Simulation summary

Calculations on monoclinic zinc diarsenide [P21/c, #14] with LDA (remark: doubtful: it includes the strain energy of another functional's geometry) yield a ΔHf of -0.03 eV/atom. Experiment gives it a formation enthalpy of -0.2543 eV/atom (emf of a molten-salt cell).
With HSE06, we obtain for Pd2PtSn2 [Cmc21] (remark: doubtful: it includes the strain energy of another functional's geometry) a ΔHf of -0.67 eV/atom.
With PBEsol, we obtain for cubic Hf6In2N [Fm-3m, #225] a ΔHf of -0.57 eV/atom.
Calculations on monoclinic Ga4In2SeTe5 [Cm, #8] with HSE06+D3(BJ) (remark: doubtful: it includes the strain energy of another functional's geometry) yield a ΔHf of -0.41 eV/atom.
Calculations on monoclinic LaN2O3Sc3 [Cm, #8] with r2SCAN yield a ΔHf of -2.80 eV/atom.
Calculations on monoclinic CoIrRh2Ti2 [P2/c, #13] with PBEsol yield a ΔHf of -0.61 eV/atom.
Calculations on IrCo5Al6 [Cmmm] with PET-OMat-S (machine-learned potential) yield a ΔHf of -0.66 eV/atom.
Calculations on monoclinic ordered Zr1.25Ti0.75O [Cm, #8] with TM (remark: doubtful: it includes the strain energy of another functional's geometry) yield a ΔHf of -1.83 eV/atom.
With HSE06, we obtain for orthorhombic Ag2FeSc3 [Cmmm, #65] a ΔHf of -0.04 eV/atom.
Calculations on tetragonal Cs2I4Te [I4/mmm, #139] with r2SCAN+D3(BJ)-ATM yield a ΔHf of -1.29 eV/atom.
With MACE-MPA-0 (machine-learned potential), we obtain for monoclinic InLaTe3Zn [P21/m, #11] a ΔHf of -0.85 eV/atom.
With r2SCAN+SOC, we obtain for cubic InRh4Se8 [F-43m, #216] a ΔHf of -0.53 eV/atom.
Calculations on Co3Cu4 [Imm2] with r2SCAN yield a ΔHf of 0.12 eV/atom.
Calculations on monoclinic BaGeS4Sr [P21/m, #11] with PBEsol yield a ΔHf of -1.51 eV/atom.
Calculations on rhombohedral AgIn2Sr [R-3m, #166] with r2SCAN yield a ΔHf of -0.38 eV/atom.
Calculations on triclinic Au8Ga2Sc [P-1, #2] with r2SCAN (remark: doubtful: it includes the strain energy of another functional's geometry) yield a ΔHf of -0.29 eV/atom.
With PBEsol, we obtain for Co2Au10In3Sn [Cm] a ΔHf of -0.01 eV/atom.
Calculations on monoclinic CuGaV2 [P21/m, #11] with PET-OMat-S (machine-learned potential) yield a ΔHf of -0.08 eV/atom.
Calculations on monoclinic Pd5Se4 [P21/c, #14] with PBEsol yield a ΔHf of -0.30 eV/atom.
Calculations on MoVSe4 [Pmma] with rVV10 yield a ΔHf of -0.59 eV/atom.
Calculations on tetragonal AsSc4Te3 [I4/mmm, #139] with PET-MAD-S 1.6 (machine-learned potential) yield a ΔHf of -1.38 eV/atom.
Calculations on rhombohedral Hf3K4S8Ti [R-3m, #166] with PET-MAD-S 1.6 (machine-learned potential) yield a ΔHf of -1.69 eV/atom.
Calculations on tetragonal Hf2MgNi2 [P4/mbm, #127] with r2SCAN+rVV10 yield a ΔHf of -0.36 eV/atom.
Calculations on monoclinic As7BiSe12 [Pm, #6] with PET-OMAD-S (machine-learned potential) yield a ΔHf of -0.13 eV/atom.